DFT results

Fe6ZnGe in P4/mmm (+0.8% biaxial strain in the (001) plane) was studied in PBEsol, where its V/N equals 11.6 Å³/atom.
orthorhombic ordered Ba₀.₅Ca₀.₅Ga₂O₄ in Imm2, orthorhombic (5 GPa) was studied in r2SCAN, where its V/N equals 13.3 Å³/atom. In experiments on Ba0.5Ca0.5Ga2O4 (Imm2) at ambient pressure, the volume is 14.01 Å³/atom (293 K, diffraction).
rhombohedral CsLiS in R3̄m, rhombohedral was studied in PBEsol (remark: doubtful), where its static dielectric constant κ equals 8.5.
Within r²SCAN+D3(BJ), TaNbCSe2 in C2/m is found to have an average DOS within approximately ±0.2 eV of the Fermi level of 0.179 states/eV per atom.
AuCd-type MoIr was studied in HSEsol, where its average DOS within approximately ±0.2 eV of the Fermi level equals 0.517 states/eV per atom and its Fermi-surface average of v_F equals 6.786 10⁵ m/s.
YNiSb in F-43m was studied in PBEsol, where its lowest optical-branch frequency at the BZ center (negative for an imaginary mode) equals 172.8 1/cm, its average lattice thermal conductivity at 300 K equals 9.508 W/(m K) and its mean phonon thermal conductivity κ_ph at 300 K, excluding phonon-isotope scattering equals 9.768 W/(m K). When YNiSb (F-43m) is measured, the thermal conductivity is 2.3 W/(m K) (300 K, lattice part).
cubic Ru₂AlSi in Fm3̄m, cubic was studied in N12-SX, where its average DOS within approximately ±0.2 eV of the Fermi level equals 0.251 states/eV per atom and its Fermi-surface average of v_F equals 9.611 10⁵ m/s.
Within r2SCAN, Ba2ScTiO6 in Fm-3m is found to have a V/N of 13.6 Å³/atom.
Within HISS+SOC, tetragonal HfTiTaPd in P4mm, tetragonal is found to have a calculated bandgap of 0.00 eV.
YHBr2 in P63/mmc was studied in HSE06+D3(BJ), where its elastic stiffness coefficient c13 equals 9.25 GPa, its elastic stiffness coefficient c33 equals 39.89 GPa, its elastic stiffness coefficient c44 equals 9.72 GPa and its Poisson's ratio ν_H in the Hill approximation equals 0.236.
cubic AuPd₂ in Fm3̄m, cubic was studied in OFR2, where its average DOS within approximately ±0.4 eV of the Fermi level equals 1.756 states/eV per atom.
Within PBEsol, orthorhombic NiSnSb in Pmn2₁, orthorhombic (remark: without LO-TO splitting) is found to have an ω_max(Γ) of 245 1/cm.
Within r2SCAN, triclinic Ti₄Ta₄CrMo in P1̄, triclinic ((001) in-plane biaxial strain of -3.6%) is found to have a first-shell Ti bond distance (max.) of 3.324 Å and a relative change in the (001) interplanar spacing of 3.610 %.
Within r2SCAN, TiMoRu3Ir3 in P4mm is found to have an average DOS within approximately ±0.2 eV of the Fermi level of 0.783 states/eV per atom.
hexagonal Sr₂PdGa₃ in P6̄m2, hexagonal was studied in SevenNet-0 (machine-learned potential), where its K_0 equals 38 GPa.
Within PBEsol, trigonal GaAl₅N₆ in P31m, trigonal is found to have an elastic stiffness coefficient c13 of 103.3 GPa, an elastic stiffness coefficient c33 of 366.0 GPa, an elastic stiffness coefficient c44 of 105.9 GPa, a Poisson's ratio ν_H in the Hill approximation of 0.255, a theoretical Vickers hardness (H_v, empirical model) of 17.63 GPa and a longitudinal sound velocity v_l (polycrystalline) of 9.707 km/s.
Within PBEsol, tetragonal Al₆PAs₅ in P4̄m2, tetragonal (4 GPa) is found to have a V/N of 21.4 Å³/atom.
orthorhombic Cs₃TaO₂S₂ in Imm2, orthorhombic (0.5 GPa) was studied in PET-OMAD-S (machine-learned potential), where its V/N equals 32.0 Å³/atom.
tetragonal Hf₂Ge in I4/mcm, tetragonal (+3% [001]/[110] shear strain) was studied in HSE06 (remark: without LO-TO splitting), where its ω_max(Γ) equals 252 1/cm.
Within HSE06, B2 CoSi (+6.75% [001]/[110] shear strain) is found to have a calculated bandgap of 0.00 eV.
Within r2SCAN, CaAu2GaAl in I-4m2 is found to have a formation enthalpy of -0.63 eV/atom.
monoclinic ordered AgScS₁.₅Se₀.₅ in C2, monoclinic ((001) in-plane biaxial strain of -2%) was studied in PBEsol0, where its calculated bandgap equals 3.30 eV.
cubic Mn₂CoAl in F4̄3m, cubic (-1% uniaxial deformation along [001]) was studied in MACE-MPA-0 (machine-learned potential), where its lowest optical-branch frequency at the BZ center (negative for an imaginary mode) equals 165.4 1/cm.
NbTa4 in I4/mmm (on the lattice of NbW4) was studied in r2SCAN, where its average DOS within approximately ±0.2 eV of the Fermi level equals 1.153 states/eV per atom, its isotropically averaged Drude plasma energy equals 9.117 eV, its ħω_p,ab equals 9.362 eV, its ħω_p,c equals 8.608 eV, its orientationally averaged ρλ figure of merit equals 4.256 10⁻¹⁶ Ω m² and its basal-plane resistivity scaling figure of merit (ρ_0λ) equals 4.038 10⁻¹⁶ Ω m².
triclinic Cu₂ZnSnS₃Se in P1, triclinic (+2% uniaxial deformation along [010]) was studied in PET-OMAD-S+D3(BJ) (machine-learned potential), where its lowest optical-branch frequency at the BZ center (negative for an imaginary mode) equals 61.82 1/cm.
Within evGW0@r²SCAN, tetragonal CdZn₂S₃ in I4̄m2, tetragonal ((001) in-plane biaxial strain of +1.5%) is found to have a calculated bandgap of 3.04 eV.
Within HSE06, monoclinic KNa₂TlBrCl₃ in Pm, monoclinic is found to have a unit-cell parameter a of 7.436 Å, a lattice constant b of 4.297 Å, a unit-cell parameter c of 7.616 Å, a crystallographic density D_x of 3.430 g/cm3, a mean nearest-neighbour distance of 2.964 Å and a ∠(a, c) of the conventional cell of 108.9 deg.
Within LDA, tetragonal Sc₃CoIrSn in I4/mmm, tetragonal is found to have a net spin moment of 0.00 μB/atom.
Within r2SCAN, cubic CsRbTe in F4̄3m, cubic is found to have a unit-cell parameter a of 8.776 Å, a crystallographic density D_x of 3.399 g/cm3, a mean nearest-neighbour distance of 3.800 Å and an average nearest-neighbor distance around Rb (CN = 4) of 3.800 Å.
Within PBEsol, rhombohedral BaNiF₆ in R3̄m, rhombohedral (+1% uniaxial deformation along [11̄00]) is found to have a V/N of 13.4 Å³/atom.
trigonal AlY₂LuO₆ in P3m1, trigonal was studied in HSE06, where its V/N equals 12.2 Å³/atom.
monoclinic Na₂BiInS₄ in P2/m, monoclinic was studied in SevenNet-0 (machine-learned potential), where its K_0 equals 43 GPa.